First-principles data

We ran hybrid DFT (HSE06) on a neutral Yb-site vacancy in cubic Laves phase Rh<sub>2</sub>Yb (Yb-rich environment, 24 atoms per supercell) (remark: doubtful: it includes the strain energy of another functional's geometry) and found that its formation energy E<sub>f</sub> is 0.85 eV. We ran PET-OMat-S (machine-learned potential) on NbPt2Al5 in Fmmm and found that its V/N is 15.6 Å³ per atom. When tetragonal Ge<sub>6</sub>SiSn in I-4 is calculated with r2SCAN0, the calculated largest E<sub>g</sub> near the Fermi energy is 1.505 eV and the calculated energy gap between occupied and unoccupied states is 1.505 eV. When tetragonal B<sub>4</sub>Ga<sub>3</sub>P<sub>7</sub> in I-4m2 is calculated with DFT (PBEsol), the Hill shear modulus is 90.81 GPa, the aggregate Young's modulus Y (VRH) is 218.9 GPa, the C11 is 252.8 GPa and the C12 is 35.61 GPa. We ran MACE-MPA-0 (machine-learned potential) on Ru-site Au (14-fold site) in tetragonal CaNb<sub>2</sub>Ru<sub>3</sub> in P4/mmm (1/12 substitution) and found that its ΔE<sub>sub</sub> is 1.05 eV. We ran DFT-LDA on In3AlGa3P2As5 in Cm (remark: doubtful: it includes the strain energy of another functional's geometry) and found that its enthalpy of mixing ΔH<sub>mix</sub> from the Cm end members In<sub>3</sub>Al<sub>4</sub>P<sub>2</sub>As<sub>5</sub> and In<sub>3</sub>Ga<sub>4</sub>P<sub>2</sub>As<sub>5</sub> is 0.028 meV/atom. We ran DFT (PBEsol) on hexagonal Ca<sub>3</sub>N<sub>3</sub>W in P6<sub>3</sub>/m and found that its density of states N(E) averaged over approximately E<sub>F</sub> ± 0.4 eV is 0.513 states/eV per atom, its Hill shear modulus is 34.47 GPa, its aggregate Young's modulus Y (VRH) is 88.95 GPa, its C11 is 103.3 GPa, its C12 is 55.67 GPa and its C13 is 45.79 GPa. When the (100) face of tetragonal CrMoNb<sub>6</sub> in I4/mmm (11.3 Å thick layer) is calculated with DFT (PBEsol), the density of states N(E) averaged over approximately E<sub>F</sub> ± 0.2 eV is 1.119 states/eV per atom. We ran hybrid DFT (HSE06) on the (100) surface of MgSbSe2Br in C2/m (13.0 Å film) and found that its calculated band gap E<sub>g</sub> is 1.65 eV. We ran DFT-LDA on S substituting for Te in ZnTe in F-43m (1 in 16) and found that its calculated largest E<sub>g</sub> near the Fermi energy is 1.125 eV and its calculated energy gap between occupied and unoccupied states is 1.125 eV. As measured, undoped ZnTe (F-43m) has a band gap of 2.39 eV (2 K). We ran DFT (PBEsol) on a neutral Ba self-interstitial in rhombohedral AgBaGaMg in R3m (32-atom host supercell, chemical potentials taken from the elemental phases) and found that its formation energy E<sub>f</sub> is 1.24 eV. When the (010) face of monoclinic O<sub>5</sub>Sc<sub>2</sub>Sr<sub>2</sub> in C2/m (4.1 Å thick layer) is calculated with hybrid DFT (HSE06), the ionization potential (IP) is 5.20 eV. When tetragonal HfInIr<sub>2</sub> in I4/mmm is calculated with rev-vdW-DF2 (remark: doubtful: it includes the strain energy of another functional's geometry), the formation energy from the elements is -0.67 eV/atom. When a neutral Te-site vacancy in a sheet of InSiTe<sub>3</sub> (30-atom simulation cell) is calculated with DFT (PBEsol) (remark: doubtful), the electron affinity (EA) is 4.36 eV. We ran DFT (r2SCAN) on the (101) face of tetragonal AgCu<sub>5</sub>Pt<sub>4</sub> in P4/mmm (8.1 Å thick layer) and found that its calculated band gap E<sub>g</sub> is 0.00 eV. We ran r2SCAN+D3(BJ) on a neutral Al-site vacancy (next to 5 As) in triclinic Al<sub>5</sub>As<sub>3</sub>GaN<sub>3</sub> in P1 (24-atom host supercell, chemical potentials taken from the elemental phases) (remark: doubtful: it includes the strain energy of another functional's geometry) and found that its formation energy E<sub>f</sub> is 0.64 eV. When Mg2Hg2Pb3GeAs8 in C2 is calculated with PET-OMat-S (machine-learned potential), the aggregate shear-wave velocity V<sub>S</sub> is 1.717 km s⁻¹ and the Debye temperature from elastic constants is 185.0 K. We ran PET-OMat-S (machine-learned potential) on a neutral Ag-site vacancy in tetragonal AgIn<sub>2</sub>Mg<sub>9</sub> in P4/mmm (48-atom host supercell, chemical potentials taken from the elemental phases) and found that its formation energy E<sub>f</sub> is 1.08 eV. We ran r2SCAN+SOC on the (110) surface of MgZr3Ti2 in P4/mmm (8.5 Å film) (remark: doubtful: it includes the strain energy of another functional's geometry) and found that its surface energy γ is 1.60 J m⁻². When S-site P (site 4 of 8) in trigonal NbS<sub>8</sub>Ta<sub>2</sub>W in P3m1 (1/32 substitution) is calculated with hybrid DFT (HSE06) (remark: doubtful: it includes the strain energy of another functional's geometry), the ΔE<sub>sub</sub> is 2.03 eV. When Au-site In in hexagonal AuBaGe in P6<sub>3</sub>/mmc (1/8 substitution) is calculated with DFT (PBEsol), the density of states N(E) averaged over approximately E<sub>F</sub> ± 0.4 eV is 0.662 states/eV per atom. We ran DFT (r2SCAN) on rhombohedral AuBaO<sub>2</sub> in R-3m and found that its formation energy from the elements is -1.52 eV/atom. When neutral S on the In site (next to 1 Ga and 3 Se) in a sheet of GaIn<sub>3</sub>SSe<sub>3</sub> (32-atom simulation cell) is calculated with r2SCAN+D3(BJ)-ATM (remark: doubtful), the electron affinity (EA) is 5.44 eV. We ran DFT (PBEsol) on Li2TlAsSe2S2 in Fmm2 and found that its mean shortest distance from Se to any other atom is 2.345 Å.